PBE gives monoclinic Mg2CdZnS4 in Pm (remark: without LO-TO splitting) a top zone-centre optical mode of 344 cm-1. SevenNet-l3i5+D3(BJ) (machine-learned potential) predicts that triclinic HfZrSi2N4O2 in P1 (remark: without LO-TO splitting) has a top zone-centre optical mode of 963 cm-1. PBE gives PbZnSe2 in I4/mcm (remark: without LO-TO splitting) a top zone-centre optical mode of 210 cm-1. LDA predicts that tetragonal Na3PS4 in P-421c (under an applied pressure of 6 GPa) (remark: without LO-TO splitting) has a top zone-centre optical mode of 568 cm-1. Experiment gives Na3PS4 (P-421c) at ambient pressure a highest zone-centre phonon of 570 cm⁻¹ (powder, 100 K, Raman). PBE gives alpha-Zr (remark: without LO-TO splitting) a top zone-centre optical mode of 149 cm-1. PET-MAD-S 1.6 (machine-learned potential) predicts that YScBN3 in C2/m (remark: without LO-TO splitting) has a top zone-centre optical mode of 1210 cm-1. MACE-MPA-0 (machine-learned potential) gives tetragonal Cd4MgS3Te2 in I4mm (remark: without LO-TO splitting) a top zone-centre optical mode of 294 cm-1. PET-OMat-S (machine-learned potential) predicts that a two-dimensional crystal of GeSb2Te4 (remark: without LO-TO splitting) has a top zone-centre optical mode of 169 cm-1.